HSEsol run on InAlZnO4 [R3m], (11-20) facet, 4.9 Å slab finished: theoretical band gap = 2.63 eV
HSE06@PBE run on ordered GeS0.5Se0.5 [P2_1/m], two-dimensional structure, 4L finished: theoretical band gap = 1.65 eV; vs expt.: bulk GeS0.5Se0.5 (alloy, Pnma): band gap = 1.38 eV (polarised absorption and photoreflectance)
r2SCAN+rVV10 run on SbAsO4 [P21/m], sheet, 1 layer finished: theoretical band gap = 4.27 eV
DFT (PBE) run on Ag [C2/m], (100) facet, 5.9 Å slab finished: theoretical band gap = 0.00 eV; vs expt.: bulk Ag (Fm-3m): band gap = 0 eV (a metal, no gap)
PBEsol+D3(BJ) run on ordered In0.5Ga0.5Se [P3m1] finished: theoretical band gap = 0.26 eV
HSE06@PBE run on ZrO2 [P42/nmc] finished: theoretical band gap = 6.08 eV; vs expt.: band gap = 5.8 eV (tetragonal)
rSCAN run on TaW [Pm-3m] finished: theoretical band gap = 0.00 eV
DFT (PBEsol) run on S-phase MgCuAl2, (001) facet, 7.0 Å slab finished: theoretical band gap = 0.00 eV
DFT (PBEsol) run on tetragonal LaVO4 [I4_1/amd], (100) facet, 7.5 Å slab finished: theoretical band gap = 3.09 eV; vs expt.: bulk LaVO4 (monoclinic monazite, P21/c): band gap = 3.4 eV (powder, 300 K, diffuse reflectance)
HSE06@PBE run on wurtzite InP [P6_3mc], (11-20) facet, 4.2 Å slab finished: theoretical band gap = 2.70 eV; vs expt.: InP (P63mc): band gap = 1.42 eV (nanostructure, 300 K, photoluminescence)
DFT (r2SCAN) run on LaIr3B2 [P6/mmm] finished: theoretical band gap = 0.00 eV; vs expt.: band gap = 0 eV (CaCu5 type (hP6), a metal, no gap)
DFT (PBE) run on In2GaAl2Sb5 [R3m], (11-20) facet, 6.8 Å slab finished: theoretical band gap = 0.21 eV
HSE03 run on BN [F-43m] finished: theoretical band gap = 5.53 eV; vs expt.: band gap = 6.4 eV (zincblende, 300 K, indirect)
DFT (PBEsol) run on BaSrTi2O6 [I4mm] finished: theoretical band gap = 1.80 eV; vs expt.: Ba0.5Sr0.5TiO3 (alloy, Pm-3m): optical gap = 3.05 eV (film, spin-coated at 5500 rpm on Si, annealed at 850 C, Tauc plot from reflectance)
DFT (PBE) run on cubic diamond (C), (111) facet, slab thickness 14.4 Å, H-passivated finished: theoretical band gap = 2.68 eV; vs expt.: bulk C (diamond, Fd-3m): band gap = 5.5 eV
DFT (PBE) run on V2CO [R-3m], (11-20) surface, 5.9 Å film finished: theoretical band gap = 0.00 eV
HSE06@PBE run on Ba2LaPO6 [Fm-3m] finished: theoretical band gap = 5.95 eV
DFT (PBE) run on Al5NbC6 [C2/m] finished: theoretical band gap = 0.00 eV
hybrid DFT (HSE06) run on ordered Al0.8Ga0.2As [Cm] finished: theoretical band gap = 2.04 eV
GLLB-SC run on CaTlScN2 [R3m] finished: theoretical band gap = 3.23 eV
DFT (PBEsol) run on ordered Ga0.5Al0.5N [P3m1], (11-20) facet, 6.3 Å slab finished: theoretical band gap = 2.26 eV
HSE06@PBE run on YNbO4 [P2/c], (001) facet, 7.9 Å slab finished: theoretical band gap = 5.60 eV; vs expt.: bulk YNbO4 (C2/c): band gap = 4.1 eV
PBE0 run on MgCd2Zn2HgO6 [Cm] finished: theoretical band gap = 2.06 eV
DFT (PBE) run on Hf2ZrC3 [Immm], (001) facet, 14.6 Å slab finished: theoretical band gap = 0.00 eV
DFT (r2SCAN) run on Y2Sc3In3N8 [Pmm2] finished: theoretical band gap = 1.46 eV
DFT (PBEsol) run on Zn2SSe [Pmc21], (010) surface, 20.2 Å film finished: theoretical band gap = 1.65 eV
hybrid DFT (HSE06) run on LiNbO3-type ZnTiO3 finished: theoretical band gap = 4.46 eV; vs expt.: ZnTiO3 (R-3): band gap = 3.1 eV
PBE+D3(BJ) run on ordered GaSe0.5S0.5 [P3m1], two-dimensional structure, 4L finished: theoretical band gap = 1.10 eV
AM05 run on dhcp Co, (0001) facet, 9.9 Å slab finished: theoretical band gap = 0.00 eV; vs expt.: bulk Co (phase not stated): band gap = 0 eV (a metal, no gap)
HSE06@PBE run on SiGeCO6 [P2] finished: theoretical band gap = 6.17 eV
DFT (r2SCAN) run on B1 RbF, (001) facet, 17.2 Å slab finished: theoretical band gap = 5.71 eV; vs expt.: bulk RbF (NaCl structure, Fm-3m): band gap = 10.3 eV
HSEsol run on ordered LiBr0.5Cl0.5 [P4/mmm] finished: theoretical band gap = 6.61 eV